## AlGa<sub>2</sub>N<sub>3</sub> (Cmc2<sub>1</sub>), uniaxial strain ε = -4.5% along [001]
HSE06@PBE results
calculated band-gap energy: 4.0 eV
measured: AlGa2N3 (alloy, P63mc): band gap 4.09 eV (film, photoluminescence peak)

## carbon ditelluride (CTe<sub>2</sub>) (P4<sub>2</sub>/mnm), under 1.5 GPa
HSE06+D3 results
calculated band-gap energy: 0.7 eV

## SrO2 (Pnma)
DFT (PBEsol) results
calculated band-gap energy: 2.6 eV

## D022 niobium trialuminide (I4/mmm), +2.25% shear deformation between [100] and [001]
rev-vdW-DF2 results
calculated band-gap energy: 0.0 eV
measured: unstrained NbAl3 (phase not stated): band gap 0 eV (metallic, no gap)

## C<sub>5</sub>H<sub>6</sub>N<sub>2</sub>O<sub>5</sub> (P-1)
GW (G0W0@r²SCAN) results
calculated band-gap energy: 5.2 eV

## xenon (Xe) (Fm-3m), initial space group R-3m
DD-RSH-CAM results
calculated band-gap energy: 10.3 eV
measured: Xe (solid, Fm-3m): band gap 9.28 eV (exciton absorption spectrum)

## infinite-layer YNiO<sub>2</sub> (P4/mmm)
LDA (VWN) results
calculated band-gap energy: 0.0 eV

## wurtzite silicon carbide, B4-type starting model
DFT-LDA results
calculated band-gap energy: 2.1 eV
measured: band gap 3.2 eV (2H)

## BaF2 (P63/mmc), at 12 GPa
DFT (r2SCAN) results
calculated band-gap energy: 6.5 eV
measured: BaF2 (Fm-3m) at ambient pressure: band gap 10.5 eV

## Mg3Zn3Se5Te (P3m1), on the lattice of Cd3Zn3Se5Te
DFT-LDA results
calculated band-gap energy: 0.5 eV

## carbon disulfide (CS<sub>2</sub>) (P4<sub>2</sub>/mnm)
r²SCAN+D3(BJ) results
calculated band-gap energy: 3.2 eV

## Ta<sub>6</sub>PdPt (Pm-3), uniaxial strain ε = +1.6% along [111]
hybrid DFT (HSE06) results
calculated band-gap energy: 0.0 eV

## GaAl3N2As2 (Cm), -1.5% biaxial strain in the (010) plane
r²SCAN+D4 results
calculated band-gap energy: 0.3 eV

## Sn2SeSO10 (C2), at 3 GPa
DD-r²SCANH results
calculated band-gap energy: 6.2 eV

## stannite Cu<sub>2</sub>ZnSiTe<sub>4</sub>, (001)-plane biaxial strain: +1.6%
DFT (PBEsol) results
calculated band-gap energy: 0.1 eV
measured: unstrained Cu2ZnSiTe4 (stannite, I-42m): band gap 1.47 eV (300 K, direct)

## strontium stannate (SrSnO<sub>3</sub>) (Imma), uniaxial strain ∥ [010]: +3.6%, transverse dimensions constant
hybrid DFT (HSE06) results
calculated band-gap energy: 3.1 eV
measured: unstrained SrSnO3 (orthorhombic perovskite, Pnma): band gap 4.27 eV (indirect)